antifluorite Li₂S / HSE06 / V/N 15.2 Å3/atom; vs measured: volume 15.62 Å³/atom (diffraction)
orthorhombic TiMg₂S₄ (Cmmm, orthorhombic) / r²SCAN / V/N 19.4 Å3/atom
triclinic AuLi₂PS₄ (P1, triclinic) / r²SCAN / V/N 20.3 Å3/atom
2H-NbS2 (P63/mmc) / rev-vdW-DF2 / V/N 18.9 Å3/atom
hexagonal ReScSi (P6̄2m, hexagonal) / PBE / V/N 16.0 Å3/atom
orthorhombic AlInP₂S₈ (P222, orthorhombic) / optB86b-vdW / V/N 26.6 Å3/atom
tetragonal SnTlLiTe₂ (P4/nmm, tetragonal) / PBE / V/N 33.0 Å3/atom
hexagonal ZnIr (P6̄m2, hexagonal) / r²SCAN / V/N 13.8 Å3/atom